First-principles data

| Formula | Space group | System | lab value | Theory | Remark | Net moment [μB per atom] |
|---|---|---|---|---|---|---|
| VPdGa | P-62m | - | - | optB86b-vdW+SOC | - | 0.17 |
| Cu2MoBr6 | R-3 | - | - | rVV10 | - | 0.22 |
| NbV3Au4 | I4/mmm | - | - | HSE06 hybrid DFT | - | 0.78 |
| ordered VI0.75Br1.25 | Cm | - | - | rVV10 | not the ground state | 1.00 |
| FePt | Pmma | - | FePt (P4/mmm): net moment = 1.7 μB/atom | HSE06 hybrid DFT | - | 0.00 |
| CuNiGe3O8 | Cm | - | - | BEEF-vdW | - | 0.23 |
| FeCoNi2 | P4/mmm | - | - | r2SCAN+SOC | - | 1.48 |
| La2TiInO6 | R-3 | - | - | DFT (PBEsol) | - | 0.10 |
| Sr2IrRuFe2Sn4 | C222 | - | - | HSEsol | - | 0.65 |
| Zr3FeZn2 | P4/mmm | - | - | HSE06 hybrid DFT | - | 0.09 |
| ZrCoNiSi2 | I-4m2 | [001] axis strained uniaxially by -1% | - | AM05 | - | 0.08 |
| XA-type Fe2CoSi | - | - | saturation moment per atom = 1.3 μB (polycrystal, 1.8 K, SQUID magnetometry) | SCAN+rVV10 | - | 1.25 |
| Pt7Ni2 | P-31m | +0.8% (11-20) biaxial strain | - | DFT (PBEsol) | - | 0.36 |
| Pd5Mn | Cmmm | - | - | optB86b-vdW | - | 0.83 |
| CrAu3 | Pm-3m | - | - | WC | - | 1.13 |
| CuSeO3 | P-1 | external pressure of 2 GPa | CuSeO3 (Pnma) at ambient pressure: saturation moment per atom = 0.14 μB (powder, magnetometry) | HSE06+D3(BJ) | not the ground state | 0.20 |
| EuNiZnAl2 | Fmm2 | - | - | HSE06 hybrid DFT | - | 1.45 |
| MoRuIrO6 | P3m1 | -1% biaxial strain in the (0001) plane | - | PBEsol+U | - | 0.22 |
| NdNi4Ag | F-43m | - | - | DFT (PBEsol) | - | 0.27 |
| ZnMnP | P4/nmm | - | - | DFT-LDA | doubtful: it relaxed to a cell whose proportions differ from the given one's by over 8% | 0.09 |
| MgNiO2 | I41/amd | - | - | AM05 | not the ground state | 0.29 |
| Sc5Co4Ni | P4/mmm | ε = +2.4% along [100], all other strain components zero | - | HISS | - | 0.18 |
| Gd5In | P4/mmm | - | - | r2SCAN meta-GGA | doubtful: it relaxed to a cell whose proportions differ from the given one's by over 8% | 6.78 |
| TiFe4Pd | F-43m | - | - | MS1 | doubtful | 1.41 |